Experimentally, unstrained SnSe (orthorhombic Pnma (layered, black-phosphorus-like)) has a hole mass of 0.2 m_e (Shubnikov-de Haas oscillations). We ran OFR2 on orthorhombic SnSe in Pnma (under +1.12% shear between [010] and [001]) and found that its harmonic average of the effective mass of holes over crystal directions is 0.318 m0.
We ran rVV10 on C₂As₂F₁₂N₂Te₄ in P2₁/c (external pressure of 4 GPa) (remark: doubtful) and found that its harmonic average of the effective mass of holes over crystal directions is 1.619 m0.
We ran DFT-PBEsol on GaCsSe₃ in Cc and found that its harmonic average of the effective mass of holes over crystal directions is 1.278 m0.
When HfPoSe₄ in P2/m is calculated with DFT-HSE06 (remark: doubtful), the harmonic average of the effective mass of holes over crystal directions is 0.376 m0.
When Bi₂TeO₆ in Aea2 ((001)-plane biaxial strain: +0.75%) is calculated with DFT-PBEsol, the harmonic average of the effective mass of holes over crystal directions is 2.804 m0, the strain energy is 0.799 meV atom⁻¹ and the average in-plane stress (tensile positive) is 1.604 GPa.
When Tl2PdF3Br in Amm2 (+4.5% shear strain between [001] and [100]) is calculated with GLLB-SC, the harmonic average of the effective mass of holes over crystal directions is 1.343 m0.
We ran DFT (LDA) on NbTlOBr₄ in C2 ((010)-plane biaxial strain: +1.6%) and found that its harmonic average of the effective mass of holes over crystal directions is 0.550 m0.
We ran vdW-DF2 on AlSiO₃ in P3̄1m and found that its harmonic average of the effective mass of holes over crystal directions is 0.942 m0.
We ran r2SCAN+D3(BJ)+SOC on CI₃F₃Si in C2/m (external pressure of 4.5 GPa) and found that its harmonic average of the effective mass of holes over crystal directions is 1.385 m0.
We ran mBEEF on GaS in R3̄m and found that its harmonic average of the effective mass of holes over crystal directions is 0.578 m0.
We ran HLE16 on Mg₄Hg₃S₃Te₄ in R3m (remark: doubtful: the gap is so narrow that the bands may be inverted) and found that its harmonic average of the effective mass of holes over crystal directions is 0.281 m0.
We ran DFT-r2SCAN on YCaPTe in R3m and found that its harmonic average of the effective mass of holes over crystal directions is 0.283 m0, its modulus of rigidity (Hill average) is 40.80 GPa, its VRH Young's modulus is 99.49 GPa, its single-crystal elastic constant C11 is 114.6 GPa and its single-crystal elastic constant C12 is 29.72 GPa.
We ran N12 on CuAuK₄AsP in Cm (external pressure of 1 GPa) and found that its harmonic average of the effective mass of holes over crystal directions is 1.828 m0.
When InPt₂Ti₂Sb in I4̄2d ((001)-plane biaxial strain: +2.4%) is calculated with DFT-r2SCAN, the harmonic average of the effective mass of holes over crystal directions is 0.743 m0, the strain energy is 13.71 meV atom⁻¹ and the average in-plane stress (tensile positive) is 4.654 GPa.
We ran DFT-r2SCAN on Al₂OTe₂ in Imm2 and found that its harmonic average of the effective mass of holes over crystal directions is 1.310 m0, its modulus of rigidity (Hill average) is 15.32 GPa, its VRH Young's modulus is 36.47 GPa, its isotropic Poisson ratio (VRH) is 0.190 and its longitudinal sound velocity vl (polycrystalline) is 3.267 km/s.
We ran TM on GaSiSbN₄ in R3 (remark: doubtful: the cell isn't fully relaxed) and found that its harmonic average of the effective mass of holes over crystal directions is 1.506 m0.